Computed values

Fe4IrIn5 (P4/mmm, no. 123) / PBEsol+SOC / largest spin moment on one atom: 2.092 μB / largest orbital moment on one atom, in size: 0.108 μB
ordered Ti0.5Zr0.5VSe4 (P2/m, no. 10), at 1 GPa / HSE06+D3(BJ) / largest spin moment on one atom: 1.554 μB
LiCrS2 (C2/m) / PBEsol+U / largest spin moment on one atom: 2.806 μB; vs measured: LiCrS2 (P-3m1): ordered moment = 2.26 μB (for Cr, powder neutron diffraction)
cubic perovskite KMnCl3, -3% biaxial strain in the (111) plane / r2SCAN / largest spin moment on one atom: 4.450 μB / energy relative to the unstrained cell: 9.536 meV/atom / mean in-plane stress, positive in tension: -2.122 GPa; vs measured: unstrained KMnCl3 (orthorhombic, Pnma): ordered moment = 3.78 μB (for Mn, 1.4 K)
PbMnWO6 (P312, no. 149), spins 90° spiral / AM05 / largest spin moment on one atom: 2.599 μB / energy relative to the parallel start: -5.515 meV per Mn atom
Rb2NaFeBr6 (Immm, no. 71), spins 120° spiral / HSE06 / largest spin moment on one atom: 4.012 μB / energy relative to the parallel start: -10.70 meV per Fe atom
Na2MnSiSe4 (P-4), +1% biaxial strain in the (100) plane / optB88-vdW / largest spin moment on one atom: 4.427 μB
Ca2OsBiO6 (R-3, no. 148), -3% biaxial strain in the (0001) plane / LMBJ / largest spin moment on one atom: 2.448 μB
CsTiI3 (P63/mmc), +2% biaxial strain in the (10-10) plane / HSE06 / largest spin moment on one atom: 1.546 μB
Cu2ZnO4 (Fd-3m, no. 227) / r2SCAN / largest spin moment on one atom: 0.952 μB
Ag2MnSO6 (R3, no. 146) / PBE0-1/3 / largest spin moment on one atom: 3.024 μB / median energy of the optical transitions: 9.208 eV
NbMnFeGa (P-43m) / HSE06 / largest spin moment on one atom: 3.817 μB
NpNi2Si2 (I4/mmm, no. 139) / rMS-RPBEl / largest spin moment on one atom: 3.441 μB
Sr3Fe3Si2NbO14 (P321), spins parallel / r2SCAN (remark: doubtful: differences from other cells or methods may come from unequal k-meshes, smearings or other settings) / largest spin moment on one atom: 3.731 μB; vs measured: Sr3Fe3Si2NbO14 (P321): ordered moment = 3.87 μB (for Fe, 1.8 K, neutron powder diffraction)
KCrOsO6 (P312, no. 149) / SCAN / largest spin moment on one atom: 2.459 μB
GdSBr (P4/nmm, no. 129) / B3PW91 / largest spin moment on one atom: 6.857 μB
CrPtF6 (P-1, no. 2), spins alternating (001) planes / r2SCAN (remark: doubtful: the run may have ended in a false, metastable or unconverged electronic or spin state) / largest spin moment on one atom: 2.761 μB
Co3Pt5 (Cmmm, no. 65), spins ferromagnetic / r2SCAN / largest spin moment on one atom: 2.230 μB
FePbTeO6 (P312, no. 149) / r2SCAN (remark: doubtful) / largest spin moment on one atom: 1.791 μB / density of states within about 0.2 eV of the Fermi level: 0.287 states/eV per atom / spin polarisation near the Fermi level: 93.95 %
CsOsBr6 (R-3m, no. 166), at 1 GPa / HSE06 / largest spin moment on one atom: 2.184 μB
Sr2CuSO6 (I4/m, no. 87) / PBEsol / largest spin moment on one atom: 0.528 μB
C12H36Cl12O6S6Tc3 (P-1), at 3 GPa / rVV10 / largest spin moment on one atom: 2.109 μB
MnS (P42/mnm, no. 136), at 10 GPa / HSE06 / largest spin moment on one atom: 3.835 μB; vs measured: MnS (Fm-3m) at ambient pressure: ordered moment = 4.54 μB (powder, for Mn, 4.2 K, neutron diffraction)
NiSnCl6 (R-3, no. 148) / PBEsol / largest spin moment on one atom: 1.373 μB